Simulation summary

AM05 run on CaAgAl₆ (space group P4/mmm, #123) finished: theoretical energy gap = 0.0 eV
hybrid DFT (HSE06) run on MgAg₂SnSe₄ (space group I4̄2m, #121) finished: theoretical energy gap = 1.0 eV
B3PW91 run on Ba2LaRuO6 (space group P-1) (remark: not the ground state) finished: theoretical energy gap = 2.4 eV
hybrid DFT (HSE06) run on BeCu₂ (space group I4/mmm, #139) finished: theoretical energy gap = 0.0 eV
r²SCANh run on Fr3CsAt4 (space group Im-3m) finished: theoretical energy gap = 3.7 eV
GW (G₀W₀@r²SCAN) run on CdScAsS (space group R3m, #160) finished: theoretical energy gap = 2.2 eV
HISS+SOC run on SnPb₃S₃Se (space group Pmmm, #47) finished: theoretical energy gap = 0.2 eV
hybrid DFT (HSE06) run on LaAlTe₂ (space group Pm, #6) finished: theoretical energy gap = 0.7 eV
DD-r²SCANH run on ordered Cs₀.₅Rb₀.₅H₂N (space group Pm, #6), ε_biax = -3% in the (001) plane finished: theoretical energy gap = 5.2 eV
DD-RSH-CAM run on KZn2BS3Cl2 (space group R32) finished: theoretical energy gap = 5.5 eV
hybrid DFT (HSE06) run on Al₂CO (space group P4̄m2, #115), ε_biax = +2% in the (001) plane, all other strains zero finished: theoretical energy gap = 2.1 eV
hybrid DFT (HSE06) run on zinc-blende CdS (space group F4̄3m, #216) finished: theoretical energy gap = 2.1 eV [observed: band gap 2.4 eV (zincblende, 300 K, direct)]
DD-PBE0 run on CO₂ (space group R3̄m, #166), under 1.5 GPa finished: theoretical energy gap = 11.7 eV
r²SCAN+D3(BJ) run on KLa2NbO6 (space group C2/m) finished: theoretical energy gap = 4.2 eV
DSH run on Li2TiF6 (space group P-31m) finished: theoretical energy gap = 10.5 eV
hybrid DFT (HSE06) run on Mg₂PbSnSe₄ (space group P2/m, #10) finished: theoretical energy gap = 1.0 eV
DD-RSH-CAM run on Rb₂ZrF₄Cl₂ (space group C2/m, #12), lattice parameters set to Rb₂TiF₄Cl₂ values finished: theoretical energy gap = 9.4 eV
HISS run on YAuZn₂Ge (space group I4mm, #107) finished: theoretical energy gap = 0.0 eV
DFT-PBEsol run on TiTa₂C₃ (space group C2/m, #12) finished: theoretical energy gap = 0.0 eV
BEEF-vdW run on Au3In (space group P4/mmm) finished: theoretical energy gap = 0.0 eV
vdW-DF3-opt2 run on 1T-PtS₂, +1.12% [11̄00]/[0001] shear strain (remark: doubtful: it relaxed to a cell whose proportions differ from the given one's by over 8%) finished: theoretical energy gap = 0.1 eV [observed: unstrained PtS2 (P-3m1): band gap 0.95 eV (layer-type structure)]
hybrid DFT (HSE06) run on Y₂Ru₃Ni (space group R3̄m, #166), lattice parameters set to Sc₂Ru₃Ni values finished: theoretical energy gap = 0.0 eV
DFT-PBEsol run on BaCaGe4S10 (space group P1) finished: theoretical energy gap = 0.9 eV
r²SCAN0 run on stannite-type Cu₂ZnSnS₄, +1.5% strain applied along the [100] axis finished: theoretical energy gap = 2.0 eV
B1WC run on Cd₂ZnTe₃ (space group P3m1, #156) finished: theoretical energy gap = 1.4 eV
GW (G₀W₀@HSE06) run on KAg3SnSe4 (space group P-43m) finished: theoretical energy gap = 2.4 eV
LDA (VWN) run on Au₃Al (space group P4/mmm, #123) finished: theoretical energy gap = 0.0 eV
DFT (LDA) run on Mo₂VRh (space group P4/mmm, #123), lattice parameters set to Ta₂VRh values finished: theoretical energy gap = 0.0 eV
DFT-PBEsol run on Be4ZrTi (space group Immm), -1% biaxial strain in the (001) plane finished: theoretical energy gap = 0.0 eV
HISS run on cubic CaTiO₃ finished: theoretical energy gap = 4.2 eV [observed: CaTiO3 (orthorhombic perovskite, Pnma): band gap 3.62 eV (powder, 300 K, UV-vis diffuse reflectance)]
hybrid DFT (HSE06) run on Cs₂TeF₄Cl₂ (space group I4/mmm, #139) finished: theoretical energy gap = 4.1 eV
SCAN run on TaRu₂Ti (space group Fm3̄m, #225) finished: theoretical energy gap = 0.0 eV